GGA-PBE predicts that MgGa2S2Se2 in C2, #5 (under biaxial strain of +2.25% in the (001) plane) has a cell volume per atom of 25.4 Å^3/atom.

GGA-PBE gives Ca4Nb2O9 in P-3m1 a cell volume per atom of 14.5 Å^3/atom.

PET-MAD-S 1.6+D3(BJ) (machine-learned potential) gives In6Ga6TeS2Se9 in P31m, #157 (under biaxial strain of +2.4% in the (0001) plane) a cell volume per atom of 27.8 Å^3/atom.

PBE+D3(BJ) predicts that TaPtS4 in P2/m, #10 (under 1 GPa) has a cell volume per atom of 18.6 Å^3/atom.

In experiments on CoFe (Pm-3m), the volume is 11.66 Å³/atom (diffraction). GGA-PBE predicts that CoFe in C2/m has a cell volume per atom of 11.4 Å^3/atom.

PET-OMAD-S (machine-learned potential) gives ordered Ba0.5Ca0.5HfO3 in P4/mmm, #123 (under 6 GPa) a cell volume per atom of 13.4 Å^3/atom.

PET-MAD-S 1.6+D3(BJ) (machine-learned potential) predicts that ZrSnS3Se in P3m1 has a cell volume per atom of 23.8 Å^3/atom.

PBEsol+D3 predicts that B3 AlP has a cell volume per atom of 20.4 Å^3/atom.

GGA-PBE predicts that Ni6GaSn in P-6m2, #187 (under biaxial strain of +3.6% in the (0001) plane) has a cell volume per atom of 12.8 Å^3/atom.

GGA-PBE gives SnSi5C6 in P3m1, #156 a cell volume per atom of 11.4 Å^3/atom.

PET-OMat-S (machine-learned potential) gives GaAl4P5 in R3m (+1% biaxial strain in the (0001) plane) a cell volume per atom of 21.2 Å^3/atom.

SevenNet-l3i5 (machine-learned potential) gives Sn6PbSi3 in Cm (-1.5% uniaxial strain along [100]) a cell volume per atom of 31.5 Å^3/atom.